Computed values

* NbRh(110) slab in Pmma, slab thickness = 6.5 Å: DFT-HSE06 vacuum work function 3.85 eV
* Ni7Al in I4/mmm: DFT-r2SCAN magnetization M 0.48 μ_B/atom
* AgCl in P4₂/mnm, cadmium substituting for silver, 1 in every 16 substituted: DFT-HSE06 calculated widest gap in the density of states around EF 2.425 eV, calculated HOMO-LUMO energy gap ΔEHL 0.000 eV; vs measured: undoped AgCl (phase not stated): band gap = 3.2 eV (50 K)
* MnAu₃, (0001) slab, around 9 Å in thickness: DFT-PBEsol (remark: not the ground state) a 5.686 Å, average nearest-neighbor distance ⟨dNN⟩ 2.800 Å, geometric thickness (center to center of the outermost atoms) 7.111 Å
* Hf6RhSn2 in P-62m, Sc substituting for Hf (13-fold site), 1 in 18: DFT-HSE06 density of electronic states g(E) within roughly 0.4 eV on either side of the Fermi level 0.602 states/eV per atom
* LiMg₃Rh₄Zn₄ in Cm: r2SCAN+SOC (remark: doubtful: it includes the strain energy of another functional's geometry) energy of mixing ΔE_mix (reference states: MgRhZn and LiRhZn, both in space group Amm2) 12.58 meV/atom
* Zr₂AlSi₂(100) slab in Immm, slab thickness = 5.8 Å: DFT-r2SCAN vacuum work function 4.25 eV
* Pt₄AgZn₅(101) slab in P4/mmm, slab thickness = 8.4 Å: DFT (LDA) (remark: doubtful: it includes the strain energy of another functional's geometry) E_surf 2.39 J/m^2
* Cd3HgZn2Te6 in P3m1: DFT-r2SCAN a 4.528 Å, lattice parameter c 22.31 Å
* Ni2SnSb in P-6m2, (11-20) surface, 5.9 Å film: DFT-PBEsol E_surf 1.34 J/m^2
* Ta₂MoN₃(112̄0) slab in P6̄m2, slab thickness = 8.7 Å: r2SCAN+rVV10 density of electronic states g(E) within roughly 0.2 eV on either side of the Fermi level 0.386 states/eV per atom
* PbSbO₂I in Cmcm: MACE-MPA-0 (machine-learned potential) volume per atom 22.8 A^3/atom
* Pb3O4 in Pbam, Br substituting for O (3-fold site), 1 in 16: DFT-r2SCAN substitution energy 2.06 eV
* CrRh₈ in I4/mmm: DFT-r2SCAN density of electronic states g(E) within roughly 0.4 eV on either side of the Fermi level 1.038 states/eV per atom
* RuCo4Ni in Amm2, (010) surface, 3.8 Å film: DFT-HSE06 calculated electronic band gap 0.00 eV
* Cs₂RbMnO₄ in Imm2: DFT-PBEsol Debye temperature from elastic wave velocities 189.3 K
* L12 NbRu3 in Pm-3m, V substituting for Nb, 1 in 8: AM05 (remark: doubtful: it includes the strain energy of another functional's geometry) substitution energy 0.15 eV
* MnFe₂Co₈Ni in Cmm2: MACE-MPA-0 (machine-learned potential) bulk modulus B 152 GPa
* La₂Ru₃Ni in R3̄m: r2SCAN+SOC density of electronic states g(E) within roughly 0.4 eV on either side of the Fermi level 0.855 states/eV per atom
* MgZrRuRh in P4mm, lithium substituting for magnesium, 1 in every 8 substituted: DFT-r2SCAN density of electronic states g(E) within roughly 0.4 eV on either side of the Fermi level 0.468 states/eV per atom
* MgZn2-type UNi₂: DFT-r2SCAN (remark: doubtful: it includes the strain energy of another functional's geometry) E_f -0.23 eV/atom; vs measured: formation enthalpy = -113.7 kJ/mol (295 K, solution calorimetry in liquid aluminium)
* WHfTe3S in Cm: DFT-HSE06 calculated electronic band gap 0.00 eV
* Sc₄AgIn₂Ga in R3̄m: optPBE-vdW density of electronic states g(E) within roughly 0.2 eV on either side of the Fermi level 0.934 states/eV per atom
* IrNi₅ in Amm2: DFT-r2SCAN volume per atom 11.3 A^3/atom